Computed values

Cu2InAlTe2Se2 [P1] by HSE06 hybrid DFT -> volume 26 Å³ per atom
monoclinic Al3InSi2S2 [C2, #5] by DFT-LDA -> volume 22 Å³ per atom
hexagonal SrPt3Ag2 [P6/mmm, #191] by DFT (PBEsol) -> volume 19 Å³ per atom
stannite Cu2HgSiTe4 [I-42m] by DFT-LDA -> volume 27 Å³ per atom
hexagonal SiSn [P-6m2, #187], biaxially strained by -0.8% in the (0001) plane by SOGGA11 -> volume 27 Å³ per atom
Ag3SbO4 [P-43n], -1% uniaxial strain along [110] by r2SCAN meta-GGA -> volume 15 Å³ per atom
PdCu2Al [F-43m] by r2SCAN meta-GGA -> volume 13 Å³ per atom
AgBiOTe [P4/nmm] by HSE06 hybrid DFT -> volume 21 Å³ per atom
tetragonal CaAgPO4 [I-4, #82] by r2SCAN meta-GGA -> volume 17 Å³ per atom
trigonal Sn3Ge4C [P3m1, #156], pressure: 3 GPa by r²SCAN+D3(BJ) -> volume 23 Å³ per atom
rhombohedral Ir4Cu3 [R3, #146], pressure: 5 GPa by DFT (PBEsol) -> volume 13 Å³ per atom
rhombohedral SrCdO2 [R-3m, #166] by r2SCAN meta-GGA -> volume 15 Å³ per atom
monoclinic Ta2WN3 [Cm, #8] by PET-OMAD-S (machine-learned potential) -> volume 10 Å³ per atom
orthorhombic RhPtZnIn [Pmmm, #47] by BLYP -> volume 17 Å³ per atom
tetragonal HfZrTa2Ge2 [I4mm, #107], [110] axis strained uniaxially by +0.5% by DFT (PBEsol) -> volume 18 Å³ per atom
9R-barium ruthenate by AM05 -> volume 14 Å³ per atom; vs measured: volume 13.78 Å³/atom (diffraction)
BaPdZn2 [R-3m], +2.4% biaxial strain in the (0001) plane by HSE06 hybrid DFT -> volume 26 Å³ per atom
trigonal Pt3Cd2 [P-3m1, #164] by HSE06 hybrid DFT -> volume 17 Å³ per atom
orthorhombic Na2BrCl [Cmmm, #65] by DFT (PBEsol) -> volume 33 Å³ per atom
rhombohedral GePTe3 [R-3, #148] by rVV10 -> volume 31 Å³ per atom
MoWAl [I4mm] by rev-vdW-DF2 -> volume 16 Å³ per atom
tetragonal Y3Au2Ga [P4/mmm, #123] by HSE12s -> volume 23 Å³ per atom
cubic CsGaH4 [F-43m, #216] by DFT (PBEsol) -> volume 19 Å³ per atom
Cu2In2SO3 [Cm] by r2SCAN meta-GGA -> volume 15 Å³ per atom
TiRu2Ni [P4/mmm] by r2SCAN meta-GGA -> volume 13 Å³ per atom
CaMg2NAs [P4/mmm] by DFT-LDA -> volume 16 Å³ per atom
tetragonal TaVWRu [P4mm, #99], [110] axis strained uniaxially by -3% by HSE06 hybrid DFT -> volume 15 Å³ per atom
SiGe3 [R3m], +1.5% biaxial strain in the (0001) plane by DFT (PBEsol) -> volume 23 Å³ per atom
monoclinic sodium hydrogen selenide (NaHSe) [P21/m, #11] by PET-OMat-S (machine-learned potential) -> volume 20 Å³ per atom
orthorhombic Cd6Te5S [I222, #23] by DFT (PBEsol) -> volume 29 Å³ per atom
orthorhombic Rb2SnBrCl3I2 [Fmm2, #42] by r2SCAN meta-GGA -> volume 36 Å³ per atom
Cs4AuCuAs2 [C2/m] by r²SCAN+D3(BJ)-ATM -> volume 35 Å³ per atom